First-principles data

Compound & Symmetry & System & Method & Remark & Result & experiment \\
\hline
trigonal KTiIO$_6$ & P312 & - & r2SCAN & - & energy of the self-trapped hole level above the valence band maximum 2.50 eV; E$_{ST}$ (hole) 0.854 eV & - \\
cubic Sb$_5$Se$_8$(331) slab & F$\bar{4}$3m & - & r2SCAN & perhaps lowered by a distortion & specific surface energy 0.11 J m⁻² & - \\
orthorhombic KNaGeO$_3$ & Pna2$_1$ & - & r2SCAN & - & total magnetic moment per atom 0.00 μB/atom & - \\
perfluoropentacene (C$_{22}$F$_{14}$) & - & - & HSE06 & - & computed minimum vertical gap between the valence and conduction bands 0.75 eV & C22F14 (P21/c): optical gap 1.78 eV (film, spectroscopic ellipsometry) \\
monoclinic intermetallic FeCo$_6$ & C2/m & - & r2SCAN & - & ρ 8.76 g/cm^3; ΔE vs. competing phases 10 meV/atom; cohesive energy 4.77 eV/atom; DOS at the Fermi level 0.86 per eV per atom & - \\
scheelite ZrGeO$_4$ & - & - & HSEsol & - & computed minimum vertical gap between the valence and conduction bands 6.02 eV; ρ 6.20 g/cm^3; ΔE vs. competing phases -14 meV/atom & - \\
tetragonal Sr$_2$CuN$_2$ (strontium copper nitride) & I4/mmm & - & r2SCAN+rVV10 & - & incompressibility 78 GPa & - \\
cubic ZrRuH$_3$ (zirconium ruthenium hydride) & Pm$\bar{3}$m & (211) slab & r2SCAN+rVV10 & perhaps lowered by a distortion & specific surface energy 0.33 J m⁻² & - \\
tetragonal ZnBeSe$_2$ (zinc beryllium selenide) & I$\bar{4}$2d & - & DD-r2SCANH with spin-orbit coupling & - & offset of the lowest direct gap above the band gap computed with DD-r²SCANH 0.00 eV & - \\
tetragonal intermetallic Eu$_2$Y(001) slab & I4/mmm & - & r2SCAN+rVV10 & - & work function φ 2.81 eV & - \\
orthorhombic Mg$_3$V$_2$O$_8$ (magnesium vanadium oxide) & Cmce & Cu at the Mg position (Cu$_\text{Mg}$) & r2SCAN, against HSE06's band edges & - & depth of the donor charge transition level from the CBM 3.54 eV; acceptor energy level E$_A$ measured from the top of the valence band 3.14 eV; depth of the defect's deepest level from the nearer band edge 1.82 eV; defect luminescence band maximum 2.59 eV; classical capture barrier 3.05 eV & - \\
monoclinic Co$_{12}$Al$_{36}$Br (cobalt aluminum bromide) & Cm & NM calculation & r2SCAN & - & V/N 14.2 Å³ per atom & - \\
orthorhombic CsSmCdTe$_3$ (cesium samarium cadmium telluride) & Cmcm & - & r2SCAN+rVV10 & - & formation enthalpy -1.32 eV/atom & - \\
tetragonal CdGa$_2$SnAs$_4$ (cadmium gallium tin arsenide) & I$\bar{4}$2m & Ge at the Cd position (Ge$_\text{Cd}$) & a hydrogen-like model (on r2SCAN+rVV10's band mass) & a hydrogen-like estimate & E$_C$ − E$_D$ (HSE06) 0.00 eV; deepest defect transition level measured from the nearer of the VBM and CBM (HSE06) 0.01 eV & - \\
ScIn8Ga16Al7O48 & C2 & - & r2SCANh & - & V/N 11.1 Å³ per atom & - \\
orthorhombic Zr$_3$PbO (zirconium lead oxide) & Cmcm & B at an interstitial site (B$_\text{i}$) & r2SCAN & with one O atom pushed out of its site & relaxation volume of one B interstitial 14.4 Å^3 & - \\
monoclinic Tl$_2$Pb$_2$Te$_3$ (thallium lead telluride) & C2/c & (11$\bar{2}$) slab & r2SCAN+rVV10 & perhaps lowered by a distortion & specific surface energy 0.30 J m⁻² & - \\
tetragonal Sr$_7$CaMn$_4$Sb$_4$O$_{24}$ & I$\bar{4}$ & - & HSE06 & - & computed energy band gap 2.26 eV & - \\
monoclinic Bi$_4$Si$_5$CO$_{18}$ & Pm & - & HSE06 & - & computed energy band gap 5.04 eV & - \\
cubic intermetallic Lu$_2$IrIn & Fm$\bar{3}$m & - & r2SCAN & - & V/N 21.2 Å³ per atom & - \\
epsilon-Cu3Sn & Pmmn & - & r2SCAN+rVV10 & - & modulus of elasticity in shear 48 GPa; Young modulus 129 GPa & shear modulus 41.69 GPa (293 K, from Young's modulus and Poisson's ratio measured in compression), Young's modulus 123.2 GPa (ultrasonic pulse-echo) \\
Zr2SiN & P63/mmc & - & r2SCANh & - & formation enthalpy -1.25 eV/atom & - \\
monoclinic In$_3$AsP$_2$ & Cc & P vacancy (V$_\text{P}$) & the study of a defect in DD-RSH-CAM (with r2SCAN+rVV10's lattice and size correction) & - & DD-RSH-CAM acceptor transition level of the defect relative to the valence band maximum 0.99 eV; separation of the deepest V_P level from E$_V$ or E$_C$, whichever is closer (DD-RSH-CAM) 0.15 eV; depth of the defect donor level below the conduction band edge (DD-RSH-CAM functional) 0.13 eV & - \\
trigonal ZrP$_2$O$_6$F$_2$ & P$\bar{3}$m1 & - & the RPA on parting layers (on PBEsol's orbitals, with r2SCAN+D4's spacing and relaxation) & - & RPA exfoliation energy 10.1 meV/Å^2 & - \\